Simulation summary

RuPd3Pt12 in P4/mmm by r2SCAN meta-GGA -> Fermi-level DOS including spin-orbit effects 1.49 per eV per atom
Li3Ce2US6 in C2/m by r2SCAN meta-GGA -> electron DOS mass m_de 1.4 m_0, CB effective density of states at 300 K 4.4e+19 cm^-3, spacing of the two lowest conduction bands in the spin channel of the CBM 0.21 eV, effective hole mass 7.3 m_0, m_dh* 12 m_0, N_v at 300 K 1.1e+21 cm^-3
Rb3La2BiTe6 in C2/m by r2SCAN+rVV10 -> zz component of the La electric-field-gradient tensor in its principal axis system 2.51 ×10²¹ V/m², η of the EFG at La 0.00, absolute value of the nuclear quadrupole coupling constant of lanthanum 12.5 MHz, highest La NQR frequency 2.68 MHz, zz component of the Bi electric-field-gradient tensor in its principal axis system -8.17 ×10²¹ V/m², η of the EFG at Bi 0.00
RuAg₃O₃F₃ in R3 by r2SCAN meta-GGA -> local magnetic moment on Ru 0.96 μ_B, local magnetic moment on O 0.15 μ_B
K4P21I in Cmcm by r2SCAN+rVV10 -> second-order elastic constant C44 6.5 GPa, second-order elastic constant C55 11.0 GPa, second-order elastic constant C66 8.6 GPa
Zr2CBi in P63/mmc by r2SCAN meta-GGA -> ε_2^inter(3 eV) 11, ε_2^inter(5 eV) 12
Rb₂N₃Br in P4/mbm by r2SCAN+rVV10 -> absolute value of the nuclear quadrupole coupling constant of bromine 2.09 MHz, highest Br NQR frequency 1.19 MHz
BiLaBa₂O₆ in C2/m by r2SCAN meta-GGA -> r2SCAN gap without SOC 2.63 eV [observed: band gap 1.6 eV (optical absorption)]
MoV₂Ti₆ in P1̄ by r2SCAN meta-GGA -> formation energy 0.01 eV/atom
In₃Zn₂La₃ in Cmcm by r2SCAN meta-GGA -> absorption cross section per unit volume of a small sphere in water from 400 to 700 nm 17 μm²/μm³, absorption cross section per unit volume of a small sphere in water from 700 to 1350 nm 4.7 μm²/μm³
SnAg₂KF₈ in P2/m by r2SCAN meta-GGA -> K 3p electron count per atom (filled states) 6.0, centre of gravity of the occupied K 3p states with respect to the top of the valence band -10.78 eV, Ag 4d electron count per atom (filled states) 9.6, centre of gravity of the occupied Ag 4d states with respect to the top of the valence band -1.58 eV, Sn 5s electron count per atom (filled states) 0.5, centre of gravity of the occupied Sn 5s states with respect to the top of the valence band -7.60 eV
Tm4Rh7Ge6 in Im-3m by r2SCAN meta-GGA -> volume 16.7 Å³ per atom
ordered ZnTe₀.₂₅Se₀.₇₅ in R3m by r2SCAN+rVV10 -> electron DOS mass m_de 0.13 m_0, CB effective density of states at 300 K 1.1e+18 cm^-3, energy separation to the next conduction band 0.86 eV, effective hole mass 0.65 m_0, m_dh* 1.7 m_0, N_v at 300 K 5.7e+19 cm^-3
C₄H₂N₅NaO in P2₁/c by r2SCAN+rVV10 shifted to the HSE06 gap -> direct optical absorption onset E_onset at 1 μm⁻¹ 5.13 eV, theoretical offset of the absorption onset above the band gap 0.08 eV, direct optical absorption onset E_onset at 10 μm⁻¹ 5.16 eV, direct optical absorption coefficient α at λ = 589 nm 0.00 per μm, ideal PCE at 0.5 μm absorber thickness (direct transitions only) 0.0 %
ordered AuSb₀.₅As₀.₅ in R3̄m by r2SCAN meta-GGA -> Au 5d electron count per atom (filled states) 9.6, DOS-weighted average of E − E_F over occupied Au 5d states -4.85 eV, Sb 5s electron count per atom (filled states) 1.9, DOS-weighted average of E − E_F over occupied Sb 5s states -9.35 eV, Sb 5p electron count per atom (filled states) 3.2, DOS-weighted average of E − E_F over occupied Sb 5p states -3.69 eV
PtCoSr₂O₆ in P1̄ by r2SCAN+U -> shortest Co–O bond length 1.90 Å, shortest Pt–O bond length 1.98 Å, shortest Sr–O bond length 2.49 Å
AgSeH in Ama2 by r2SCAN meta-GGA -> electron effective mass 0.19 m_0
Sc4Rh2PtIn in R-3m by r2SCAN meta-GGA -> absorption cross section per unit volume of a small sphere in water from 400 to 700 nm 22 μm²/μm³, absorption cross section per unit volume of a small sphere in water from 700 to 1350 nm 7.4 μm²/μm³
terbium tritelluride in Cmcm by r2SCAN+rVV10 (remark: metallic, and in good metals electrons carry most of the heat) -> B/G ratio 1.85, longitudinal wave velocity 3.27 km s⁻¹, transverse speed of sound 1.83 km s⁻¹, average speed of sound 2.04 km s⁻¹, T_Debye 195 K, minimum lattice thermal conductivity κ_min 0.40 W m⁻¹ K⁻¹ [observed: Debye temperature 180 K (approximate value)]
Pd₂Ni₅Fe in I4/mmm by r2SCAN meta-GGA -> second-order elastic constant C11 284 GPa, second-order elastic constant C12 161 GPa, second-order elastic constant C13 169 GPa, second-order elastic constant C33 259 GPa, second-order elastic constant C44 121 GPa, second-order elastic constant C66 123 GPa
HfTi2Zn9 in R-3m by r2SCAN meta-GGA -> largest local spin moment inside an integration sphere 0.99 μ_B
Sn3Se2S in Immm by HSE06 hybrid DFT -> theoretical energy gap including spin-orbit interaction 0.18 eV
PtPd₂ZnO₆ in Cmmm by r2SCAN meta-GGA -> shear modulus of elasticity 60.9 GPa, elastic modulus (E) 166 GPa, Poisson ratio (ν) 0.36, theoretical density 8.54 g/cm3, bulk modulus of elasticity 202 GPa, elastic anisotropy (universal index) 3.2
AcSrAsSe in R3m by r2SCAN+rVV10 -> m_e* (∥ ab) 0.36 m_0, m_e* along c 0.35 m_0